Calculated properties

| Compound | Space group | Case | Functional | Remark | Result | experiment |
|---|---|---|---|---|---|---|
| Fe4Ni | Fmmm | - | DFT (PBE) | doubtful | DOS spin polarization near E_F -26.11 % | - |
| Sn3Te2 | P21/m | (010) surface, 8.1 Å film | DFT (PBE) | - | vacuum work function 4.30 eV | - |
| Pt3PdSi2 | C222 | - | DFT (PBE) | - | cell parameter a 5.627 Å; lattice constant b 5.978 Å; lattice constant c 5.621 Å | - |
| NaLiCr2O4 | P-1 | Pb_Cr defect, 1-in-8 replacement | r2SCAN meta-GGA | - | net magnetic moment of the simulation cell (spin only) 2 μB; maximum atom-resolved spin moment 2.450 μB | - |
| CoNiB2 (100) surface | C2/m | 3.6 Å thick film | PW91 | - | vacuum work function 4.65 eV | - |
| brookite TiO2 | Pbca | - | DFT (PBE) | - | ΔH_f -3.05 eV/atom | formation enthalpy -941.8 kJ/mol (brookite, 298 K) |
| β-Si3N4 (0001) surface | - | 5.9 Å thick film | PBE0@PBE | - | calculated band gap E_g 4.31 eV | bulk Si3N4 (amorphous): band gap 5.0 eV (approximate value) |
| HfTiSn2S8 | C2/m | - | PBE0 | - | calculated band gap E_g 1.51 eV | - |
| Mg2GeSiN4 | Pc | Si_Ge^× defect, 32-atom cell, μ_i = μ_i(pure element) | r2SCAN+D3(BJ) | doubtful: it includes the strain energy of another functional's geometry | defect formation enthalpy ΔH_f -2.72 eV | - |
| Si2GeSn (11-20) surface | R3m | H-terminated 6.1 Å slab | revPBE | - | electron affinity χ 3.12 eV | - |
| InGa3N2As2 | Fmm2 | - | PET-OMat-S (machine-learned potential) | - | ΔH_f -0.07 eV/atom | - |
| A15 V3Ga | Pm-3n | - | BLYP | - | maximum atom-resolved spin moment 0.092 μB | - |
| Nb2CN | Pnnm | - | AM05 | - | DOS near E_F (about ±0.4 eV) 0.413 states/eV per atom | - |
| SnSi3C2Ge2 (11-20) surface | P3m1 | 3.6 Å thick film | PET-OMat-S (machine-learned potential) | - | surface energy σ 0.58 J m⁻² | - |
| TiCoSi | P31m | As_Si defect (next to 3 Co and 6 Ti), 1-in-9 replacement | DFT (PBE) | - | substitutional energy -0.03 eV | - |
| In5P3As2 | Cm | - | DFT (PBEsol) | - | cell parameter a 7.299 Å; lattice constant b 4.215 Å; lattice constant c 17.37 Å | - |
| HfNi2Si2 | I4/mmm | - | DFT (PBEsol) | - | DOS near E_F (about ±0.2 eV) 0.516 states/eV per atom | - |
| AlVC2 | R3m | Ga_Al defect, 1-in-7 replacement | DFT (PBEsol) | - | cell parameter a 3.253 Å; lattice constant c 15.31 Å; ΔV_atom/V_atom 0.206 % | - |
| Sr2CuAsO6 | Fm-3m | - | DFT (PBE) | - | DOS near E_F (about ±0.4 eV) 0.550 states/eV per atom | - |
| SnGeS4 | I41/a | atomically thin sheet, layer count 3 | r2SCAN+D3(BJ) | - | mean nearest-neighbour distance 2.260 Å; thickness d from the bottommost to the topmost atom 14.03 Å; mean interlayer spacing ⟨d⟩ 5.554 Å | - |
| dhcp Co | P63/mmc | - | DFT-LDA | - | magnetic moment per atom 1.56 μB/atom | Co (hexagonal): saturation moment per atom 1.715 μB (saturation moment at 0 K) |
| PtPdGe2 | Pmn21 | O_i^× defect, supercell of 32 atoms | DFT (PBEsol) | - | DOS near E_F (about ±0.4 eV) 0.292 states/eV per atom | - |
| ScAgGe (10-10) surface | P-62m | 15.7 Å thick film | r2SCAN meta-GGA | - | surface energy σ 1.51 J m⁻² | - |
| Hg3S2Te | P3m1 | (11-20) surface, 8.5 Å film | DFT-LDA | - | surface energy σ 0.22 J m⁻² | - |
| HfReSi | P-62m | - | DFT (PBEsol) | - | DOS near E_F (about ±0.2 eV) 0.262 states/eV per atom | - |
| In2Al2PAs3 | R3m | P_Al^× defect (next to 1 As and 3 P), 32-atom cell, μ_i = μ_i(pure element) | DFT (PBE) | doubtful: it includes the strain energy of another functional's geometry | defect formation enthalpy ΔH_f 2.46 eV | - |
| H2NiO2 | P-3m1 | V_Ni^× defect, 45-atom supercell at +0.75% (0001) epitaxial strain | rev-vdW-DF2 | - | calculated width of the largest electronic gap close to E_F 0.283 eV; calculated highest occupied to lowest unoccupied eigenvalue gap 0.000 eV | undoped H2NiO2 (P-3m1): band gap 3.5 eV (powder, UV-Vis diffuse reflectance edge) |
| Ti3Nb3Al2C4 | P3m1 | - | WC | - | DOS near E_F (about ±0.4 eV) 0.325 states/eV per atom | - |
| portlandite (CaH2O2) | - | atomically thin sheet, layer count 3 | PBE0@PBE | - | ionization energy 6.60 eV | - |
| NiAl4 | I4/m | - | PBE+D2 | doubtful: it includes the strain energy of another functional's geometry | ΔH_f -0.17 eV/atom | - |
| β-TaNO (001) surface | P21/c | 5.1 Å thick film | PET-OMat-S (machine-learned potential) | - | surface energy σ 1.48 J m⁻² | - |
| CaCl2 (110) surface | Fm-3m | 9.4 Å thick film | HSEsol | - | calculated band gap E_g 5.81 eV | bulk CaCl2 (Pnnm): band gap 10.5 eV (single crystal, XPS and quantum yield) |